First-principles data

barium aluminum hafnium oxide BaAl2HfO6 (R-3) / revTPSS / energy of formation -3.14 eV/atom
Pd2Au2Al intermetallic (I4/mmm) / WC / density of states within about 0.2 eV of the Fermi level 0.294 states/eV per atom
copper nickel telluride Cu3NiTe4 (P-43m), fixed Cu3ZnTe4 cell / LDA / density of states within about 0.2 eV of the Fermi level 0.613 states/eV per atom
W4Se5Te3 (P3m1), -1% biaxial strain in the (0001) plane / LDA / volume 20.8 Å³/atom
ordered Hg0.25Zn0.75S (P-43m), atomic ordering with P-42m symmetry / Stillinger-Weber (force field) / energy relative to the P-43m order 0.003 meV/atom
strontium titanium iron oxide Sr3TiFe2O9 (P4/mmm), uniaxial [110] strain of -0.8% / PBEsol+DMFT / largest lasting moment of a d shell in the paramagnet 3.731 μB / largest instantaneous moment of a d shell 3.897 μB
MnAu3Al intermetallic (P21/m) / r²SCAN / net moment 0.84 μB/atom
Fe3Co intermetallic (P2/m) / PBEsol+DMFT / largest lasting moment of a d shell in the paramagnet 1.884 μB / largest instantaneous moment of a d shell 2.400 μB
mercury strontium arsenide Hg4SrAs2 (R-3m), -2.4% strain along the [11-20] axis, no transverse cell relaxation / r²SCAN (remark: doubtful) / energy relative to the unstrained cell 3.232 meV/atom
TaCo4Al3 (I4/mmm) / SevenNet-l3i5 (machine-learned potential) / lowest optical phonon at the zone centre (negative if imaginary) 118.6 cm⁻¹
InB3N4 (Amm2) / r²SCAN / calculated band gap 0.98 eV
tetrafluorogermane (I-43m), at 2 gigapascals / HSE06+D3(BJ) / calculated smallest direct gap 8.204 eV
ordered Cd0.75Mg0.25S0.5Te0.5 (Pmm2) / PET-OMat-S+D3(BJ) (machine-learned potential) / volume 29.0 Å³/atom
Pb2CoTeO6 (R-3), uniaxial [0001] strain of +3.6% / HSE06 / volume 13.0 Å³/atom; vs measured: unstrained Pb2CoTeO6 (Fm-3m): volume = 12.82 Å³/atom (diffraction)
AlBN2 (P21/m) / HSE06+D3(BJ) (remark: doubtful: it includes the strain energy of another functional's geometry) / energy of formation 0.10 eV/atom
C10H10F4N2Pt (C2/m) / HSE06+D3(BJ) / mean electron mass 1.36 m_e